[r²SCAN+D3(BJ)] CuAu-ordered copper aluminum diselenide (space group No. 115): energy of formation = -0.63 eV/atom
[PET-MAD-S 1.6 (machine-learned potential)] ScPo (scandium polonide) (space group No. 194): volume = 28.3 Å³/atom; vs measured: volume 26.50 Å³/atom (diffraction)
[DFT (LDA)] Pt2PdCs2Se4 (space group No. 69) (remark: doubtful: it includes the strain energy of another functional's geometry): energy of formation = -0.70 eV/atom
[DFT-PBEsol] AgCuHgGeS4 (space group I-4): shear modulus (Hill average) = 22.40 GPa, Young's modulus (Hill average) = 60.95 GPa, elastic constant C11 = 93.03 GPa, elastic constant C12 = 65.27 GPa, elastic constant C13 = 63.11 GPa, elastic constant C33 = 86.02 GPa
[HSE12s] MoPb3O6 (space group No. 148) (remark: without LO-TO splitting): top optical phonon = 776 cm-1
[PET-MAD-S 1.6 (machine-learned potential)] AlIn3P2As2 (space group No. 160): volume = 25.6 Å³/atom
[r²SCAN+D4] AuRb2Cs2I2Cl (space group No. 10): mean electronic relative permittivity = 2.811, long-wavelength refractive index (mean over directions) = 1.677
[DFT-HSE06] InSi2 (space group R-3m): bulk modulus = 55 GPa
[DFT-PBEsol] Ga4Pt3Sr (space group No. 123): density of states within about 0.2 eV of the Fermi level = 0.450 states/eV per atom, shear modulus (Hill average) = 23.73 GPa, Young's modulus (Hill average) = 66.50 GPa, elastic constant C11 = 141.8 GPa, elastic constant C12 = 82.83 GPa, elastic constant C13 = 104.8 GPa
[DFT-HSE06] MnF2Cl2 (space group P2/c), at 4.5 GPa: calculated band gap = 1.83 eV
[HSEsol+SOC] HfZrTiTeS5 (space group P1): hole mass (harmonic mean over directions) = 0.317 m_e
[HISS] Zn2CdMgO4 (space group No. 160): calculated band gap = 2.81 eV
[PET-OMat-S (machine-learned potential)] Hf5TiSn2 (space group I4/mmm): elastic constant C44 = 66.37 GPa, highest zone-centre vibration of the computed cell = 166.9 cm⁻¹, Poisson's ratio (Hill average) = 0.357, longitudinal speed of sound in a polycrystal = 3.596 km/s, transverse speed of sound in a polycrystal = 1.696 km/s, elastic Debye temperature = 205.3 K
[vdW-DF-cx] Ru2Mg2P (space group No. 127): density of states within about 0.2 eV of the Fermi level = 0.328 states/eV per atom
[vdW-DF3-opt2] Sr6ZrO8 (space group Fm-3m), +4.5% uniaxial strain along [111]: energy relative to the unstrained cell = 14.93 meV/atom, uniaxial stress, positive in tension = 6.357 GPa
[DFT-PBEsol] Al3GaAs4 (space group No. 215): calculated smallest direct gap = 1.222 eV; vs measured: Ga0.25Al0.75As (alloy, F-43m): smallest direct gap 2.42 eV (300 K, Schottky barrier photoresponse)
[DFT-r2SCAN] Zr2CrMnFe2 (space group C2/m) (remark: doubtful): net moment = 0.68 μB/atom
[DFT-PBEsol] CaSc2PdPt (space group Cmcm) (remark: without LO-TO splitting): top optical phonon = 304 cm-1
[PET-OMat-S (machine-learned potential)] CoLuSi (space group No. 129): lowest optical phonon at the zone centre (negative if imaginary) = 100.2 cm⁻¹
[DFT (LDA)] TiAg3NaSe4 (space group No. 215): hole mass (harmonic mean over directions) = 0.528 m_e, shear modulus (Hill average) = 9.72 GPa, Young's modulus (Hill average) = 27.11 GPa, elastic constant C11 = 65.66 GPa, elastic constant C12 = 31.22 GPa
[N12] ZnCu3Y2 (space group No. 166): calculated band gap = 0.00 eV
[SevenNet-0 (machine-learned potential)] BaPdO3 (space group P63mc): lowest optical phonon at the zone centre (negative if imaginary) = 57.44 cm⁻¹
[DFT-HSE06] Cs2CoF6 (cesium hexafluorocobaltate(IV)) (space group No. 225) (remark: doubtful: the run may have ended in a false, metastable or unconverged electronic or spin state): volume = 21.0 Å³/atom; vs measured: volume 19.68 Å³/atom (diffraction)
[TASK] Li10N3Br (space group No. 187), biaxially strained by +2% in the (0001) plane: calculated band gap = 2.44 eV
[DFT-r2SCAN] Cu5Be3S6Se2 (space group No. 156) (remark: without LO-TO splitting): top optical phonon = 561 cm-1
[SCAN] Zn3BeTe4 (space group No. 160), [1-100]–[0001] shear strain: +4.5%: calculated band gap = 1.82 eV
[DFT (LDA)] Zr3SeS5 (space group No. 146), biaxially strained by -1% in the (0001) plane: volume = 21.1 Å³/atom
[DFT-PBEsol] CaAg2La (space group Fm-3m), on the lattice of CaMg2La: electron-phonon coupling constant λ = 0.609, electrons' mean free path at 300 K = 3.632 nm
[M06] Li3PSe4 (lithium tetraselenophosphate) (space group No. 31), P = 3 GPa: calculated band gap = 3.80 eV
[LAK] RhNiLa2Ge6 (space group No. 38) (remark: doubtful: it includes the strain energy of another functional's geometry): energy of mixing from LaRhGe3 and LaNiGe3 in the I4mm structure = -1.178 meV/atom
[DFT-r2SCAN] AlGaSrS4 (space group No. 125): volume = 23.8 Å³/atom
[DFT-r2SCAN] Ca4O3 (space group No. 215): density = 2.302 g/cm³, mean distance to the nearest neighbour = 2.273 Å, lattice constant a = 5.316 Å, mean distance from the Ca site to its 3 nearest neighbours = 2.273 Å